double perovskite barium nickel tungstate was studied in r2SCAN0 (remark: in its own antiferromagnetic order), where its net magnetic moment μ equals 0.00 Bohr magnetons per atom.
C15 Fe₂Zr in Fd-3m, #227 was studied in HSEsol, where its net magnetic moment μ equals 1.31 Bohr magnetons per atom. As measured, it has a net moment of 1.05 μB/atom (at 4.2 K).
Within PBE0, TBCCO-2212 in I4/mmm, #139 is found to have a Debye temp. of 346 K. Measurements on Tl2Ba2CaCu2O8 (I4/mmm) find a Debye temperature of 260 K (calorimetric).
NbSbO₄ in Pna2₁, #33 was studied in B3LYP (remark: of the electrons alone, at long wavelengths), where its index of refraction equals 2.21 and its birefringence equals 0.0648. Measurements on it find a refractive index of 2.3977 (stibiocolumbite, single crystal, at 589 nm, least principal value).
Within HSE06, chalcopyrite silver aluminum ditelluride is found to have a theoretical E_gap of 2.09 eV. As measured, it has a band gap of 2.27 eV (300 K, room-temperature measurement quoted from Tell et al.).
Within optB88-vdW, C15 GdFe2 in Fd-3m is found to have a spin magnetic moment of Gd of 7.26 μB and a spin magnetic moment of Fe of 1.94 μB.
hcp elemental cadmium was studied in r2SCANh, Reuss's bound, as under hydrostatic pressure, where its incompressibility equals 47 GPa. Experimentally, Cd (P63/mmc) has a bulk modulus of 46 GPa (hcp, polycrystal, 300 K, isothermal, third-order Birch-Murnaghan fit, high-pressure x-ray diffraction).
chalcopyrite AgGaSe2 in I-42d was studied in HSEsol, where its unit-cell edge length a equals 5.941 Å and its cell length c equals 10.950 Å. As measured, it has a = 5.985, c = 10.9 Å (chalcopyrite, 298 K).
rock-salt strontium monoxide in Fm-3m, #225 was studied in HSE06+D3, where its unit-cell edge length a equals 5.089 Å. Measurements on it find a = 5.16 Å (cubic).
δ3-molybdenum mononitride was studied in PBEsol, where its spin magnetic moment of Mo equals 0.00 μB.
Within B3LYP, dodecacalcium hepta-aluminate in I-4, #82 is found to have a volume per atom of 14.8 Å³ per atom.
coloradoite (mercury(II) telluride) was studied in vdW-DF2, where its C33 equals 32.1 GPa, its C44 equals 13.6 GPa and its C66 equals 13.6 GPa. Experimentally, it has a C44 of 20.4 GPa (single crystal, 290 K).
Within r2SCAN0, Na3AlF6 in P21/c is found to have an electronic dielectric constant of 1.78.
α-strontium monoaluminate was studied in SCAN, where its unit-cell edge length a equals 5.155 Å, its length of lattice vector b equals 8.776 Å, its cell length c equals 8.419 Å and its β angle equals 93.60 deg. In the lab, it shows a = 8.444, b = 8.822, c = 5.16 Å (298 K, powder diffraction, on the paper's own axes).
Within PBE0, SrCd₂Sb₂ (strontium cadmium antimonide) in P-3m1, #164 is found to have a volume per atom of 30.8 Å³ per atom. In the lab, it shows a volume of 30.04 Å³/atom (diffraction).
Within r2SCAN+D4, calcium magnesium silicide in Pnma, #62 is found to have a volume per atom of 22.6 Å³ per atom. In the lab, it shows a volume of 22.93 Å³/atom (296 K, diffraction).
Within HSE06, zinc-blende gallium(III) antimonide in F-43m, #216 is found to have a formation energy per atom of -0.25 eV/atom. In experiments on GaSb (F-43m), the formation enthalpy is -41.8 kJ/mol (298 K).
Within r2SCAN+D3, α-samarium metal is found to have a unit-cell edge length a of 3.649 Å and a cell length c of 26.221 Å. Experiment gives it a = 3.626, c = 26.18 Å (Sm type, rhombohedral, 298 K, hexagonal axes).
cubic cobaltosic oxide was studied in r2SCAN, where its volume per atom equals 9.3 Å³ per atom. In the lab, it shows a volume of 9.43 Å³/atom (301 K, diffraction).
Within r2SCAN+rVV10, Sn₄As₃ (tin arsenide) in R-3m, #166 (remark: the same as without the splitting, since it is a metal in r²SCAN+rVV10) is found to have a highest zone-centre mode frequency (LO/TO splitting included) of 172 cm-1.
Within rVV10, rock-salt chromium(III) nitride in Fm-3m, #225 (remark: in its own antiferromagnetic order) is found to have a net magnetic moment μ of 0.00 Bohr magnetons per atom.
boron subphosphide in R-3m, #166 was studied in r2SCAN0, where its theoretical E_gap equals 4.04 eV. As measured, it has a band gap of 3.4 eV (rhombohedral, 298 K, indirect).
Within rVV10, monoclinic GaTe in C2/m is found to have a theoretical E_gap of 0.42 eV. Experimentally, GaTe (C2/m) has a band gap of 1.8 eV (layered, 0 K).
Within revPBE, MgCu2-type lanthanum dialuminide is found to have a formation energy per atom of -0.49 eV/atom. When it is measured, the formation enthalpy is -151 kJ/mol (cubic, 298 K).
CsSbS₂ in P2₁/c, #14 was studied in PBE+D3, where its formation energy per atom equals -0.78 eV/atom.
calcite-type magnesium carbonate (with r2SCAN cell and atomic positions) was studied in RPA, where its cohesive energy (E_c) equals 5.41 eV/atom. In the lab, it shows a cohesive energy of 2707.7 kJ/mol (298 K).
RbTbSe₂ (rubidium terbium selenide) in R-3m, #166 was studied in LAK, where its unit-cell edge length a equals 4.280 Å and its cell length c equals 23.848 Å. When RbTbSe2 (R-3m) is measured, a = 4.22, c = 23.631 Å (153 K, diffraction).
Within HSEsol, alpha-germanium(II) selenide is found to have a unit-cell edge length a of 10.746 Å, a length of lattice vector b of 3.797 Å and a cell length c of 4.407 Å. Measurements on it find a = 10.818, b = 3.833, c = 4.388 Å (powder XRD, on the paper's own axes).
Within rev-vdW-DF2, ilmenite (iron titanium trioxide) is found to have an effective isotropic shear modulus μ of 56.1 GPa, an E (polycrystalline average) of 153 GPa, an isotropic Poisson's ratio of 0.366, a C11 of 317 GPa, a C12 of 166 GPa and a C13 of 130 GPa.
cubic Laves phase Al₂Lu in Fd-3m, #227 was studied in MS2, where its volume per atom equals 18.9 Å³ per atom.
Within revPBE+D3, tetragonal sodium tetrahydridoborate in P4₂/nmc, #137 is found to have a formation energy per atom of -0.34 eV/atom. Experiment gives NaBH4 (Fm-3m) a formation enthalpy of -45 kcal/mol (298.15 K).
Within revPBE, hausmannite (manganomanganic oxide) (remark: the highest of several in any direction) is found to have a longitudinal-optical (LO) phonon frequency at the Brillouin zone center of 613 cm-1.